{"compound": "Pb2S5Sn2Zn", "space_group": "R-3m", "method": "r²SCAN", "volume per atom [Å³ per atom]": 23.6}
{"compound": "GeMg2S4", "space_group": "I-42m", "method": "PBEsol", "volume per atom [Å³ per atom]": 23.6}
{"compound": "AuBr6Cu", "space_group": "R-3", "method": "PET-MAD-S 1.6 (machine-learned potential)", "volume per atom [Å³ per atom]": 26.8}
{"compound": "zinc-blende InP", "space_group": "F-43m", "system": "+1% biaxial strain in the (110) plane", "method": "r2SCAN0", "volume per atom [Å³ per atom]": 25.6, "measured": "unstrained InP (F-43m): volume = 25.27 Å³/atom (diffraction)"}
{"compound": "InSb3SeTe5", "space_group": "Pm", "method": "vdW-DF3-opt2", "volume per atom [Å³ per atom]": 31.2}
{"compound": "InSiSr2", "space_group": "Amm2", "method": "r2SCAN-L", "volume per atom [Å³ per atom]": 31.9}
{"compound": "Al2AsIn2N3", "space_group": "Cmm2", "method": "PBEsol", "volume per atom [Å³ per atom]": 15.3}
{"compound": "Ir2InPb", "space_group": "P4/mmm", "method": "HSE06", "volume per atom [Å³ per atom]": 17.7}
{"compound": "ordered Cs0.5Rb0.5LiS", "space_group": "P4mm", "method": "vdW-DF2", "volume per atom [Å³ per atom]": 26.3}
{"compound": "CGe2", "space_group": "I41/amd", "method": "r²SCAN", "volume per atom [Å³ per atom]": 15.2}
{"compound": "PdPtSb2", "space_group": "P-3m1", "method": "LDA", "volume per atom [Å³ per atom]": 20.0}
{"compound": "As2O6Ra", "space_group": "P-31m", "method": "PET-MAD-S 1.6 (machine-learned potential)", "volume per atom [Å³ per atom]": 14.0}
{"compound": "LuTaO4 (lutetium tantalate)", "space_group": "P2/c", "system": "+0.8% strain applied along the [010] axis", "method": "PET-MAD-S 1.6 (machine-learned potential)", "volume per atom [Å³ per atom]": 11.9, "measured": "unstrained LuTaO4 (P2/c): volume = 11.92 Å³/atom (diffraction)"}
{"compound": "ordered Zr0.5Ti0.5Ta2Mo3", "space_group": "C2/m", "system": "at 7.5 GPa", "method": "PET-OMat-S (machine-learned potential)", "volume per atom [Å³ per atom]": 16.4}
{"compound": "ordered Sn0.5Ge1.5O3", "space_group": "R3", "system": "at 1.5 GPa", "method": "SCAN+rVV10", "volume per atom [Å³ per atom]": 13.6}
{"compound": "Br4Cs2InK", "space_group": "P2/m", "system": "at 3 GPa", "method": "PET-OMAD-S (machine-learned potential)", "volume per atom [Å³ per atom]": 34.8}
{"compound": "S8SnV2W", "space_group": "Pmm2", "method": "r2SCAN+D3(BJ)", "volume per atom [Å³ per atom]": 18.9}
{"compound": "SnH", "space_group": "R-3m", "method": "r2SCAN+D3(BJ)", "volume per atom [Å³ per atom]": 19.6}
{"compound": "NbTa2W", "space_group": "F-43m", "method": "PBEsol", "volume per atom [Å³ per atom]": 17.0}
{"compound": "ordered Hg0.8Cd0.2Te", "space_group": "I-4m2", "method": "PBEsol", "volume per atom [Å³ per atom]": 34.6}
{"compound": "Se4SnZn2", "space_group": "I-4", "method": "r2SCAN+D3(BJ)", "volume per atom [Å³ per atom]": 25.0}
{"compound": "HfPt3S8", "space_group": "P-3m1", "method": "r2SCAN+rVV10", "volume per atom [Å³ per atom]": 19.6}
{"compound": "stannite copper zinc tin sulfide", "method": "HSE06", "volume per atom [Å³ per atom]": 20.2, "measured": "Cu2ZnSnS4 (I-4): volume = 20.02 Å³/atom (293 K, diffraction)"}
{"compound": "AuGaNi2", "space_group": "P4/mmm", "system": "ε_biax = -2.4% in the (001) plane", "method": "PET-OMat-S (machine-learned potential)", "volume per atom [Å³ per atom]": 13.1}
{"compound": "AuCl2HK4", "space_group": "P2/m", "method": "HSE06", "volume per atom [Å³ per atom]": 32.4}
{"compound": "AsCsMg4P2", "space_group": "P4/mmm", "method": "r2SCANh", "volume per atom [Å³ per atom]": 25.9}
{"compound": "Ba3Sr3Te2Se4", "space_group": "C2", "method": "PBEsol", "volume per atom [Å³ per atom]": 34.7}
{"compound": "Ag2ZnPbTe4", "space_group": "I-4", "method": "PBEsol", "volume per atom [Å³ per atom]": 31.9}
{"compound": "O4VZr", "space_group": "Pc", "method": "r²SCAN", "volume per atom [Å³ per atom]": 10.7}
{"compound": "Al4N2PAs", "space_group": "P3m1", "method": "r2SCAN+SOC", "volume per atom [Å³ per atom]": 15.5}
{"compound": "IrLiSnZr", "space_group": "F-43m", "method": "mBEEF", "volume per atom [Å³ per atom]": 16.4}
{"compound": "V2O5 (vanadium(V) oxide)", "space_group": "P-1", "system": "+1% strain applied along the [100] axis", "method": "rVV10", "volume per atom [Å³ per atom]": 13.3, "measured": "unstrained V2O5 (Pmmn): volume = 12.91 Å³/atom (diffraction)"}